Calculated properties

formula  space group  case  theory  remark  result  expt.
TiO2 (titanium oxide)  #227  under 3 GPa  Buckingham (force field)  -  atomic volume 24.6 Å³/atom  TiO2 (P42/mnm) at ambient pressure: volume 10.39 Å³/atom (diffraction)
C  R-3  -  CHGNet 0.3.0 (machine-learned potential)  -  atomic volume 5.7 Å³/atom  C (Fd-3m): volume 5.67 Å³/atom (283 K, diffraction)
ordered PbZr0.5Hf0.5O3  #123  -  DFT (PBE)  without LO-TO splitting  maximum zone-center phonon frequency (no LO-TO splitting) 726 1/cm  -
GeTiCSn  #156  -  PET-OMat-S (machine-learned potential)  -  Voigt–Reuss–Hill shear modulus 26.60 GPa; VRH Young's modulus 72.00 GPa; C11 101.2 GPa; C12 59.09 GPa; C13 65.21 GPa; C33 187.6 GPa  -